Simulation summary

pseudobrookite-type Ti2MgO5, +2% biaxial strain parallel to (100) by rigid-ion Morse (force field) -> cell volume per atom 11.9 Å³ per atom; vs measured: unstrained Ti2MgO5 (Cmcm): volume = 11.37 Å³/atom (diffraction)
HoVC4 (Pbam) by PBE -> cell volume per atom 9.4 Å³ per atom
B1 GaSb by r2SCAN -> cell volume per atom 23.7 Å³ per atom
Al4Hf8CN3 (No. 164) by PBEsol -> cell volume per atom 15.6 Å³ per atom
Te2V2O9 (Fdd2) by PBE -> cell volume per atom 14.1 Å³ per atom; vs measured: volume = 13.21 Å³/atom (diffraction)
InB3N4 (No. 12) by vdW-DF2 -> cell volume per atom 11.9 Å³ per atom
Co3Ir (No. 36) by SevenNet-0 (machine-learned potential) -> cell volume per atom 11.7 Å³ per atom
2H-SiC (P63mc), +1.5% biaxial strain in the (0001) plane by Vashishta (force field) -> cell volume per atom 10.4 Å³ per atom; vs measured: unstrained SiC (P63mc): volume = 10.34 Å³/atom (diffraction)